Computed values

Q: What does DFT-PBEsol give for TlBiBr4 (Cmmm)?
A: The harmonic mean of the directional hole effective masses is 0.504 m0.

Q: What does DFT-r2SCAN give for HfTa3C4 (Pm-3m, no. 221)?
A: The incompressibility is 317 GPa.

Q: What does DFT-r2SCAN give for Cr2S3 (R-3, no. 148)?
A: The average volume per atom is 17.2 A^3/atom.

Q: What does DFT-r2SCAN give for AgLiTa2S6 (Cmmm, no. 65) (at 6 GPa)?
A: The lattice constant a is 8.948 angstrom, the lattice constant b is 8.965 angstrom, the unit-cell edge length c is 4.699 angstrom, the density is 5.894 g/cm3, the ⟨d_NN⟩ is 2.444 angstrom and the shortest Ta nearest-neighbour distance is 2.350 angstrom.

Q: What does DFT-PBEsol give for Ti2CN (P4/mmm, no. 123) (at 6 GPa)?
A: The density of states N(E) averaged over approximately E_F ± 0.2 eV is 0.302 states/eV per atom and the avg. Fermi velocity v_F is 6.176 10⁵ m/s.

Q: What does MACE-MPA-0 (machine-learned potential) give for In3Ga2AlP6 (Cm)?
A: The lowest q = 0 optical phonon frequency ν_opt (minus sign if imaginary) is 63.05 1/cm.

Task: estimate the DFT-PBEsol result for ScGaAl2O6 (R32, no. 155) (R32 order with 25% unlike pairs).
Answer: formation energy from the elements -2.92 eV/atom

Task: estimate the DFT-r2SCAN result for omega-phase Ti (at 8 GPa).
Answer: lowest q = 0 optical phonon frequency ν_opt (minus sign if imaginary) 159.3 1/cm

Task: estimate the DFT-PBEsol result for Zr10AlIn6Sn (P-31m).
Answer: formation energy from the elements -0.40 eV/atom

When unstrained LaNbO4 (monoclinic, C2/c) is measured, the density is 5.906 g/cm³ (powder, X-ray density, XRD unit cell).
Q: What does DFT-PBE give for t-LaNbO4 (-0.75% biaxial strain in the (001) plane)?
A: The lattice constant a is 5.388 angstrom, the unit-cell edge length c is 11.81 angstrom, the density is 5.732 g/cm3, the ⟨d_NN⟩ is 1.977 angstrom, the shortest O nearest-neighbour distance is 1.873 angstrom and the maximum first-shell bond length around oxygen is 1.873 angstrom.

Task: estimate the DFT-PBEsol result for EuCd2As2 (P-3m1, no. 164).
Answer: average volume per atom 24.0 A^3/atom

Experiment gives RuAl (Pm-3m) a formation enthalpy of -120 kJ/mol, or -0.64 eV/atom.
Q: What does DFT (LDA) give for RuAl (P-6m2, no. 187)?
A: The formation energy from the elements is -0.46 eV/atom.

In the lab, Al (A1 (fcc), Fm-3m) shows a shear modulus of 27.2 GPa (polycrystal). In the lab, Al (Fm-3m) shows a Young's modulus of 69 GPa (bulk).
Q: What does DFT-PBEsol give for hexagonal close-packed Al?
A: The density of states N(E) averaged over approximately E_F ± 0.2 eV is 0.420 states/eV per atom, the avg. Fermi velocity v_F is 14.65 10⁵ m/s, the G_Hill is 21.12 GPa, the Young's modulus (Voigt–Reuss–Hill average) is 58.23 GPa, the C11 is 126.8 GPa and the C12 is 63.25 GPa.

Q: What does r2SCAN+rVV10 give for FePtPdNi (P2/m, no. 10) (+4.5% uniaxial strain along [100])?
A: The magnetic moment is 1.20 μB/atom.

Q: What does DFT-PBEsol give for Sr2Hg4TlIn (R-3m) (-2.4% uniaxial strain along [0001])?
A: The lattice constant a is 5.328 angstrom, the unit-cell edge length c is 25.33 angstrom, the density is 10.37 g/cm3, the ⟨d_NN⟩ is 3.143 angstrom, the shortest Hg nearest-neighbour distance is 3.094 angstrom and the maximum first-shell bond length around mercury is 3.721 angstrom.

As measured, CuSe (P63/mmc) has a volume of 19.31 Å³/atom (diffraction).
Q: What does PBE+D3(BJ) give for CuSe (P4/nmm, no. 129)?
A: The average volume per atom is 17.8 A^3/atom.

In the lab, unstrained SnO2 (P42/mnm) shows a volume of 11.91 Å³/atom (diffraction).
Q: What does rigid-ion Morse (force field) give for rutile SnO2 (P42/mnm) (+2% biaxial strain in the (001) plane)?
A: The average volume per atom is 12.3 A^3/atom.

Q: What does LAK give for ordered Si0.5Ge0.5 (P-3m1, no. 164) (+4.5% biaxial strain in the (0001) plane)?
A: The strain energy E_s is 53.74 meV atom⁻¹ and the average in-plane stress (σ_xx + σ_yy)/2 (tensile > 0) is 7.884 GPa.

In the lab, Mo5Ge3 (I4/mcm) shows a = 9.845, c = 4.965 Å (single crystal, single-crystal diffraction).
Q: What does DFT-PBEsol give for Mo5Ge3 (I4/mcm, no. 140)?
A: The lattice constant a is 9.799 angstrom, the unit-cell edge length c is 4.940 angstrom, the density is 9.770 g/cm3 and the ⟨d_NN⟩ is 2.545 angstrom.

Task: estimate the PET-OMat-S (machine-learned potential) result for ZnAl4 (R-3m, no. 166).
Answer: lowest q = 0 optical phonon frequency ν_opt (minus sign if imaginary) 68.45 1/cm

Task: estimate the SevenNet-0 (machine-learned potential) result for Sr3BPO3 (P63/mmc, no. 194).
Answer: G_Hill 28.94 GPa, Young's modulus (Voigt–Reuss–Hill average) 72.62 GPa, C11 112.1 GPa, C12 41.36 GPa, C13 30.22 GPa and C33 52.47 GPa

Q: What does MACE-MPA-0 (machine-learned potential) give for KAgBrI (R3m, no. 160) (remark: without LO-TO splitting)?
A: The highest phonon wavenumber at q = 0 (without LO–TO splitting) is 117 1/cm.

In experiments on Cu3Se2 (P-421m), the formation enthalpy is -98.9 kJ/mol, or -0.205 eV/atom (powder, 298.15 K, calorimetry).
Task: estimate the SCAN result for Cu3Se2 (P4mm, no. 99) (remark: doubtful: it includes the strain energy of another functional's geometry).
Answer: formation energy from the elements -0.11 eV/atom

Task: estimate the DFT (LDA) result for B2AlN3 (P3m1, no. 156).
Answer: average volume per atom 7.2 A^3/atom